First-principles data

Within GFN1-xTB (tight binding), trigonal WSeS in P-3m1, no. 164 (superlattice period 4 + 4) is found to have a mean atomic volume of 17.9 A^3/atom.

TiPtSiGe in P21 (2 + 2 superlattice) was studied in DFT (PBEsol), where its mean atomic volume equals 15.6 A^3/atom.

monoclinic ordered Mg0.5Zn0.5S0.5Se0.25Te0.25 in Pm, no. 6 (superlattice period 1 + 1) was studied in PET-MAD-S 1.6 (machine-learned potential), where its mean atomic volume equals 24.2 A^3/atom.

tetragonal BaPbHfSnO6 in P4mm, no. 99 (superlattice period 1 + 1) was studied in SevenNet-0 (machine-learned potential), where its mean atomic volume equals 14.5 A^3/atom.

Within PET-OMat-S (machine-learned potential), wurtzite GaP in P6_3mc, no. 186 is found to have a mean atomic volume of 20.9 A^3/atom. Measurements on GaP (F-43m) find a volume of 20.24 Å³/atom (diffraction).

HfTiWMoSi4 in Pmm2 (1 + 1 superlattice) was studied in DFT (PBEsol), where its mean atomic volume equals 15.1 A^3/atom.

monoclinic ordered Mg0.5Cd0.25Zn0.25S in C2/m, no. 12 was studied in DFT (PBEsol), where its mean atomic volume equals 17.6 A^3/atom.

orthorhombic TaNbCN in Pmm2, no. 25 (superlattice period 3 + 3) was studied in MACE-MPA-0 (machine-learned potential), where its mean atomic volume equals 11.3 A^3/atom.

Within DFT (PBEsol), orthorhombic ordered Ta0.5Nb0.5WCN in Pmm2, no. 25 (superlattice period 3 + 3) is found to have a mean atomic volume of 10.5 A^3/atom.

Within DFT (PBE), orthorhombic PtPdGe2 in Pmn2_1, no. 31 is found to have a mean atomic volume of 16.7 A^3/atom.

Within DFT (PBEsol), CdZnSeTe in R3m is found to have a mean atomic volume of 28.0 A^3/atom.

Within PET-OMAD-S (machine-learned potential), trigonal Be2YNbSi2 in P-3m1, no. 164 is found to have a mean atomic volume of 14.6 A^3/atom.

Within DFT (PBEsol), AgCu3Ni2Al2 in Pmm2 is found to have a mean atomic volume of 12.3 A^3/atom.

Within PBE+D3(BJ), monoclinic ordered Hf0.5Zr0.5Ta0.5Nb0.5S4 in P2/m, no. 10 (superlattice period 1 + 1) is found to have a mean atomic volume of 19.8 A^3/atom.

Within PBEsol+D3(BJ), KNaH2O2 in Pm is found to have a mean atomic volume of 11.9 A^3/atom.

trigonal ZrTiNbN3 in P3m1, no. 156 was studied in r2SCAN+rVV10, where its mean atomic volume equals 10.8 A^3/atom.

Within DFT (PBE), monoclinic Sc2TaVAl2As2 in Pm, no. 6 (superlattice period 2 + 2) is found to have a mean atomic volume of 17.3 A^3/atom.

B2NAs in R3m was studied in DFT (PBE), where its mean atomic volume equals 9.9 A^3/atom.

Within PW91, NiCuIn in P3m1 is found to have a mean atomic volume of 15.5 A^3/atom.

trigonal ordered Cd0.5Hg0.5S0.5Te0.5 in P3m1, no. 156 was studied in DFT-LDA, where its mean atomic volume equals 28.7 A^3/atom.

hexagonal BaAs2 in P6/mmm, no. 191 was studied in DFT (PBE), where its mean atomic volume equals 28.8 A^3/atom. In the lab, BaAs2 (Pc) shows a volume of 28.99 Å³/atom (diffraction).

Within DFT (PBEsol), InGaSeS in P21 (2 + 2 superlattice) is found to have a mean atomic volume of 22.3 A^3/atom.

tetragonal ordered Ba0.5Sr0.5TiO3 in P4/mmm, no. 123 (superlattice period 1 + 1) was studied in DFT-LDA, where its mean atomic volume equals 12.0 A^3/atom.

orthorhombic ordered WHf0.5Ti0.5O4 in Pmma, no. 51 (superlattice period 2 + 2) was studied in DFT (PBE), where its mean atomic volume equals 11.7 A^3/atom.

Within PET-OMAD-S (machine-learned potential), orthorhombic PdRh in Pmmm, no. 47 (superlattice period 3 + 3) is found to have a mean atomic volume of 14.0 A^3/atom.

AgPtCuAl in P4/mmm (1 + 1 superlattice) was studied in DFT-LDA, where its mean atomic volume equals 13.8 A^3/atom.

Within PET-OMat-S (machine-learned potential), In2AlGaSb4 in R3m (2 + 2 superlattice) is found to have a mean atomic volume of 33.3 A^3/atom.

Ge was studied in GFN1-xTB (tight binding), where its mean atomic volume equals 24.4 A^3/atom. Experiment gives Ge (Fd-3m) a volume of 22.64 Å³/atom (298 K, diffraction).

trigonal CaMg2Sb2 in P-3m1, no. 164 was studied in PET-OMat-S (machine-learned potential), where its mean atomic volume equals 28.9 A^3/atom. In experiments on it, the volume is 28.51 Å³/atom (diffraction).

orthorhombic MoB4 in Immm, no. 71 was studied in DFT (PBEsol), where its mean atomic volume equals 8.4 A^3/atom.

Within SevenNet-l3i5+D3(BJ) (machine-learned potential), rhombohedral RbYF4 in R-3m, no. 166 is found to have a mean atomic volume of 17.3 A^3/atom.

Within DFT (PBEsol), monoclinic ordered In0.25Ga0.25Al0.5P in Pm, no. 6 (superlattice period 2 + 2) is found to have a mean atomic volume of 21.5 A^3/atom.